First-principles data

PBEsol gives cubic PuAl3 (Pm-3m, no. 221) ((001) in-plane biaxial strain of +4.5%) a density of states within about 0.4 eV of the Fermi energy of 1.157 states/eV per atom, a highest Γ-point phonon frequency of the simulation cell of 273.2 cm⁻¹, a strain energy per atom of 37.24 meV atom⁻¹ and a mean in-plane stress (negative in compression) of 6.304 GPa. HSE06 gives YbCo2Ga2 (I4/mmm) (-3% biaxial strain in the (001) plane, other dimensions held) a theoretical bandgap energy of 0.0 eV. N12-SX predicts that trigonal MgCePd2P2 (P-3m1, no. 164) (cell parameters taken from MgCeNi2P2) has a theoretical bandgap energy of 0.0 eV. EAM (force field) predicts that Co2Pt2NiAl (C2/m) (+1.5% uniaxial strain along [001]) has a cell volume per atom of 13 Å3/atom. OFR2 predicts that hexagonal Y2Cu2S (P-6m2, no. 187) has a density of states within about 0.2 eV of the Fermi energy of 0.578 states/eV per atom. rev-vdW-DF2 predicts that hexagonal WS2 (P-6m2, no. 187) ((0001) in-plane biaxial strain of +1.5%) has a direction-averaged hole mass mh (harmonic mean) of 0.688 m₀, a strain energy per atom of 6.887 meV atom⁻¹ and a mean in-plane stress (negative in compression) of 4.035 GPa. When WS2 (single layer, P63/mmc) is measured, the hole mass is 0.4 m_e (monolayer, film, 110 K, ARPES). LDA predicts that TaNiGe (P-62m) has a cell volume per atom of 14 Å3/atom. LDA gives monoclinic TlGeTe3 (P2_1/m, no. 11) (remark: doubtful: the cell's symmetry or starting geometry may have kept it from a lower structure) a density of states within about 0.2 eV of the Fermi energy of 0.424 states/eV per atom.